Calculated properties

Q: What does r²SCAN+rVV10 give for H2 N2 Th1 (Pa-3)?
A: The volume is 11.1 Å³/atom.

Q: What does r²SCAN+rVV10 give for Li2 S3 Sn1 (Cc)?
A: The volume is 21.8 Å³/atom.
Measurements on Li2 S3 Sn1 (C2/c) find a volume of 18.06 Å³/atom (296 K, diffraction).

Task: estimate the r²SCAN+rVV10 result for Be1 Ra1 Se2 (C2/c).
Answer: volume 26.6 Å³/atom

Q: What does r²SCAN give for Fe2 Si7 U3 (Cmmm)?
A: The volume is 16.5 Å³/atom.
When it is measured, the volume is 16.44 Å³/atom (diffraction).

Task: estimate the r²SCAN result for O7 S2 Ti1 (R3).
Answer: volume 14.2 Å³/atom

Q: What does r²SCAN+rVV10 give for rubidium tetrachlorocadmate (I4/mmm)?
A: The volume is 30.8 Å³/atom.

Task: estimate the r²SCAN+rVV10 result for orthorhombic germanium monosulfide (Pnma).
Answer: volume 21.1 Å³/atom
Experimentally, it has a volume of 20.54 Å³/atom (diffraction).

Task: estimate the r²SCAN result for TbCoGa5 (P4/mmm).
Answer: volume 16.9 Å³/atom

Task: estimate the r²SCAN+rVV10 result for tetragonal lanthanum dicarbide (I4/mmm).
Answer: volume 16.9 Å³/atom
Experimentally, it has a volume of 16.95 Å³/atom (diffraction).

Q: What does r²SCAN give for L21 TmCu2In?
A: The volume is 17.3 Å³/atom.
Experimentally, it has a volume of 17.25 Å³/atom (diffraction).

Task: estimate the r²SCAN result for B1 lutetium nitride.
Answer: volume 13.3 Å³/atom
As measured, it has a volume of 13.53 Å³/atom (diffraction).

Task: estimate the r²SCAN result for Hg4OF6 (P-43m).
Answer: volume 16.0 Å³/atom
When Hg4OF6 (P63mc) is measured, the volume is 14.19 Å³/atom (diffraction).

Task: estimate the r²SCAN result for B2 C1 Pt2 Sm1 (I4/mmm).
Answer: volume 13.1 Å³/atom

Task: estimate the r²SCAN result for Mo3Al8 (C2/m).
Answer: volume 14.9 Å³/atom

Task: estimate the HSE06+D3 result for magnesium indium selenide (I-4).
Answer: volume 27.0 Å³/atom

Task: estimate the r²SCAN result for O1 Pa1 Te1 (P4/nmm).
Answer: volume 23.4 Å³/atom

Q: What does r²SCAN+rVV10 give for InSbO4 (I41md)?
A: The volume is 12.2 Å³/atom.

Task: estimate the r²SCAN result for Ac3 Al3 N2 O12 Si3 (C2).
Answer: volume 12.6 Å³/atom

Task: estimate the r²SCAN result for Ba3SiO (Pnma).
Answer: volume 30.9 Å³/atom

Q: What does r²SCAN give for CsLaRh4Ge4 (P4/nmm)?
A: The volume is 22.0 Å³/atom.

Task: estimate the r²SCAN+rVV10 result for B1 Mo1 S3 (P-3m1).
Answer: volume 16.8 Å³/atom

Task: estimate the r²SCAN result for Cs1 O8 Sc1 W2 (P-3m1).
Answer: volume 20.0 Å³/atom

Task: estimate the r²SCAN result for Ge6 Ru7 Sc4 (Im-3m).
Answer: volume 15.7 Å³/atom

Task: estimate the r²SCAN result for α-magnesium sulfate.
Answer: volume 11.0 Å³/atom
When it is measured, the volume is 11.03 Å³/atom (300 K, diffraction).